DFT results

Calculations on the Sb_Bi defect in NiBi2 in Pa-3, no. 205 (1/16 substitution) with MACE-MPA-0 (machine-learned potential) yield a ΔE_sub of -0.25 eV.

With TASK, we obtain for the Ru_Bi defect (site 2 of 2) in triclinic BiTaO4 (1/4 substitution) a net μ_spin per cell of 3 Bohr magnetons and a largest local magnetic moment (spin contribution) of 2.397 Bohr magnetons.

Calculations on a 2D sheet of RhTeBr in P2_1/m, no. 11 (layer count 4) with r2SCAN+rVV10 yield an IP of 5.96 eV.

With OFR2, we obtain for AuLi4 in I4/m, no. 87 a density of states N(E) averaged over approximately EF ± 0.4 eV of 0.347 states/eV per atom.

With BEEF-vdW, we obtain for Sc4SnGeN in Cmcm a density of states N(E) averaged over approximately EF ± 0.4 eV of 0.678 states/eV per atom.

With MACE-MPA-0+D3(BJ) (machine-learned potential), we obtain for AuCuGa2O4 in P-6m2, no. 187 a Hill shear modulus of 48.54 GPa, a Hill Young's modulus EH of 130.2 GPa, an elastic constant C11 of 200.2 GPa, an elastic constant C12 of 79.42 GPa, an elastic constant C13 of 89.63 GPa and an elastic constant C33 of 350.8 GPa.

Calculations on BaSrSn2Zn2Sb4 in Cm, no. 8 with DFT (r2SCAN) yield an E_f of -0.49 eV atom⁻¹.

With M06-2X, we obtain for the Te_i^{×} defect in Cd2STe in P3m1, no. 156 (36-atom supercell) a theoretical largest gap near EF of 3.229 eV and a theoretical energy gap between occupied and unoccupied states of 3.229 eV.

With hybrid DFT (HSE06), we obtain for the Ag_Si defect (site 1 of 3) in open-framework Si (Si24) in Cmcm, no. 63 (doped with 4.17% silver) a theoretical energy gap between occupied and unoccupied states of 0.000 eV.

With hybrid DFT (HSE06), we obtain for CuAg3P4Se4 in Pm, no. 6 (remark: doubtful: it includes the strain energy of another functional's geometry) a mixing enthalpy with respect to Pnma CuPSe and Pnma AgPSe of 7.687 meV atom⁻¹.

With BEEF-vdW, we obtain for Si2Ge3C3 in Cm a V/N of 14.0 Å³/atom.

Calculations on InSbSe3 in Cmc2_1, no. 36 with HISS yield a theoretical smallest direct gap of 1.605 eV and a hole effective mass (harmonic mean over directions) of 0.417 m_0. Measurements on InSbSe3 (Pnma) find a band gap of 0.92 eV (optical measurement).